When rhombohedral IrO2 (iridium oxide) (space group R-3m) is calculated with MS-B86bl, the density of states within about 0.2 eV of the Fermi energy is 0.843 states/eV per atom and the average band velocity magnitude at EF is 2.408 10⁵ m/s. When tetragonal Ti3Ru (space group P4/mmm) is calculated with PBEsol, the cell volume per atom is 15.3 Å^3/atom. When orthorhombic Cd2ZnSSe2 (space group Cmc21) (+1.2% uniaxial deformation along [100]) is calculated with HSE06, the calculated smallest direct gap is 2.007 eV, the elastic strain energy is 0.569 meV per atom and the stress along the uniaxial loading direction (positive for tension) is 0.674 GPa. We ran MACE-MPA-0 (machine-learned potential) on cubic Ni3GaC (space group Pm-3m) and found that its cell volume per atom is 10.8 Å^3/atom. We ran PET-OMAD-S (machine-learned potential) on rhombohedral Mg2Zn2STe3 (space group R3m) and found that its incompressibility is 43 GPa. When brookite titanium dioxide (space group Pbca) (-0.75% uniaxial deformation along [100]) is calculated with PBEsol, the cell volume per atom is 10.6 Å^3/atom. As measured, unstrained TiO2 (Pbca) has a volume of 10.72 Å³/atom (diffraction). When rhombohedral Mg3Cd4Se7 (space group R3m) (constrained to the Mg3Zn4Se7 lattice) is calculated with HSE12, the calculated Eg is 2.46 eV. When 2H-NbS2 (space group P63/mmc) (started as trigonal prismatic (2H)) is calculated with LDA, the calculated Eg is 0.00 eV. As measured, it has a band gap of 0 eV (2H, a metal, no gap).